Calculated properties

delta1-MoN / r²SCAN / shear modulus: 180.1 GPa / Young's modulus: 465 GPa [lab value: MoN (P63mc): shear modulus 190 GPa (ultrasonic sound velocities)]
CaTa$_{2}$B$_{6}$ (P6/mmm, No. 191) / GGA-PBE / shear modulus: 191.5 GPa / Young's modulus: 444 GPa